{"compound": "cesium potassium magnesium antimonide CsKMg2Sb2", "space_group": "No. 99", "method": "r²SCAN+SOC", "average volume per atom [Å3/atom]": 35.1}
{"compound": "barium calcium nitride BaCaN4", "space_group": "No. 5", "method": "HSE06 hybrid DFT", "heat of formation [eV atom⁻¹]": -0.33}
{"compound": "Mg2Hg2S3Te", "space_group": "No. 65", "method": "HSE06 hybrid DFT", "bulk modulus [GPa]": 70}
{"compound": "tantalum tungsten molybdenum arsenide TaWMo2As4", "space_group": "No. 38", "method": "HSEsol+SOC", "mean density of states in a window of roughly ±0.2 eV centred on EF [states/eV per atom]": 0.274}
{"compound": "LaPbSbO6", "space_group": "No. 149", "system": "in the unit cell of LaSnSbO6", "method": "DD-r²SCANH", "theoretical band-gap energy [eV]": 5.14}
{"compound": "InLuZn intermetallic", "space_group": "No. 189", "system": "in the unit cell of MgLuZn", "method": "r2SCAN meta-GGA", "theoretical band-gap energy [eV]": 0.00}
{"compound": "strontium palladium hydride SrPdH2", "space_group": "No. 166", "method": "DFT (PBEsol)", "electron effective mass m* [mₑ]": 0.23}
{"compound": "lithium oxide LiO", "space_group": "No. 189", "experiment": "LiO (P63/mmc): optical gap = 3.0 eV (powder, 295 K, UV/Vis diffuse reflectance)", "method": "HSE06 hybrid DFT", "theoretical band-gap energy [eV]": 4.02}
{"compound": "yttrium silver germanide YAgGe", "space_group": "No. 186", "method": "DFT (PBEsol)", "average volume per atom [Å3/atom]": 20.4}
{"compound": "Sr2Cd4AlInSi2", "space_group": "No. 5", "system": "at 1.5 GPa", "method": "PET-OMAD-S (machine-learned potential)", "remark": "without LO-TO splitting", "highest optical phonon frequency at Γ [1/cm]": 333}
{"compound": "zirconium indium tin nitride Zr4InSnN2", "space_group": "No. 187", "method": "HSE06 hybrid DFT", "remark": "without LO-TO splitting", "highest optical phonon frequency at Γ [1/cm]": 527}
{"compound": "ZrPt2Ag", "space_group": "I4/mmm", "method": "LAK", "heat of formation [eV atom⁻¹]": -0.76}
{"compound": "ZnAl2SeTe3", "space_group": "P1", "method": "r2SCAN meta-GGA", "wavenumber of the lowest-lying optical phonon at the Brillouin zone centre (negative if imaginary) [1/cm]": 66.09}
{"compound": "CaLaAlGaSi2", "space_group": "No. 12", "method": "r²SCAN+SOC", "mean density of states in a window of roughly ±0.4 eV centred on EF [states/eV per atom]": 0.398}
{"compound": "PtPd3Mn4 intermetallic", "space_group": "No. 139", "system": "[100] axis strained uniaxially by -1.2%", "method": "HSE06 hybrid DFT", "theoretical band-gap energy [eV]": 0.00}
{"compound": "scandium niobium tin germanide Sc2Nb2SnGe", "space_group": "No. 74", "method": "DFT-LDA", "mean density of states in a window of roughly ±0.4 eV centred on EF [states/eV per atom]": 0.801}